DFT results

compound, space group, system, method, remark, highest zone-center phonon [cm⁻¹], measured
ScBiAl2O6, #155, -, MACE-MPA-0 (machine-learned potential), without LO-TO splitting, 732, -
wurtzite AlN, P63mc, -, r²SCAN, without LO-TO splitting, 740, "AlN (F-43m): highest zone-centre phonon = 646 cm⁻¹ (film, infrared spectroscopic ellipsometry)"
VNiZn, #44, -, PET-OMat-S (machine-learned potential), without LO-TO splitting, 275, -
Pb2CGe, #115, -, SevenNet-l3i5 (machine-learned potential), without LO-TO splitting, 430, -
Ga5P3As2, #160, in the Al5P3As2 lattice, PET-OMat-S (machine-learned potential), without LO-TO splitting, 365, -
wurtzite HgSe, -, in the CdSe lattice, SevenNet-0 (machine-learned potential), without LO-TO splitting, 166, unstrained HgSe (F-43m): highest zone-centre phonon = 132 cm⁻¹ (far-infrared reflectivity)
BiInSe2Te, #160, -, PET-OMAD-S+D3(BJ) (machine-learned potential), without LO-TO splitting, 170, -
Ce2SnSiO8, #119, (110) in-plane biaxial strain of +2%, SevenNet-0 (machine-learned potential), without LO-TO splitting, 801, -
MoSe2, -, 2D sheet, PET-OMat-S (machine-learned potential), without LO-TO splitting, 345, -
cubic SrTiO3, -, +2% [001] uniaxial strain, r²SCAN, without LO-TO splitting, 543, "unstrained SrTiO3 (cubic perovskite, Pm-3m): highest zone-centre phonon = 546.1 cm⁻¹ (single crystal, 300 K, FTIR reflectivity)"
BiSbI6, -, "2D sheet, strained -0.8% along both in-plane axes", SevenNet-l3i5+D3(BJ) (machine-learned potential), without LO-TO splitting, 146, -
C, #227, -, LDA, without LO-TO splitting, 1334, "highest zone-centre phonon = 1332 cm⁻¹ (diamond, single crystal, T2g, Raman)"
ZnY2SnS6, #187, -, PET-OMat-S (machine-learned potential), without LO-TO splitting, 343, -
HgZnTe2, P-4m2, -0.75% uniaxial strain along [110], PBE+D4, without LO-TO splitting, 145, -
HfGe, #164, -, PET-MAD-S 1.6 (machine-learned potential), without LO-TO splitting, 236, -
Ca2ZrTiO6, #160, -, rigid-ion Morse (force field), doubtful; without LO-TO splitting, 994, -
CrScF5, #71, -, MACE-MPA-0 (machine-learned potential), without LO-TO splitting, 553, -
rutile RuO2, -, under 6 GPa, GFN1-xTB (tight binding), without LO-TO splitting, 573, "RuO2 (rutile, P42/mnm) at ambient pressure: highest zone-centre phonon = 716 cm⁻¹ (single crystal, B2g, highest of Raman-active modes only, Raman scattering)"
InGa4P5, I-4m2, -, GFN1-xTB (tight binding), without LO-TO splitting, 365, -
AgAlSi2N4, #82, -, PET-OMAD-S+D3(BJ) (machine-learned potential), without LO-TO splitting, 885, -
TiW, #221, -2.4% [111] uniaxial strain, EAM (force field), without LO-TO splitting, 282, -
Ge3Si, #160, -, Tersoff (force field), without LO-TO splitting, 427, -
CuCd, #221, (001) in-plane biaxial strain of +1%, optB88-vdW, without LO-TO splitting, 149, -
In2SeS, Pm, -2% uniaxial strain along [100], PBE+D3(BJ), without LO-TO splitting, 286, -
SrCaTi2O6, #121, shear strain of +1.5% between the [100] and [001] directions, rigid-ion Morse (force field), without LO-TO splitting, 880, -
lonsdaleite Ge, -, -, PBE, without LO-TO splitting, 278, "highest zone-centre phonon = 299 cm⁻¹ (4-layer polytype, powder, Raman)"
LaCo3Si2, #191, -, SevenNet-l3i5 (machine-learned potential), without LO-TO splitting, 376, -
HfSiO4, #65, +1.5% [001] uniaxial strain, PET-OMat-S (machine-learned potential), without LO-TO splitting, 829, "unstrained HfSiO4 (I41/amd): highest zone-centre phonon = 1022 cm⁻¹ (powder, Raman spectroscopy)"
TaCo2Ag, Fm-3m, -, PET-OMat-S (machine-learned potential), without LO-TO splitting, 226, -
HfZr, #221, -, SevenNet-l3i5 (machine-learned potential), without LO-TO splitting, 108, -
In5P2As3, #160, -, PET-OMat-S (machine-learned potential), without LO-TO splitting, 302, -
fluorite-type Al2Cu, -, under 20 GPa, PBE+D3, without LO-TO splitting, 372, -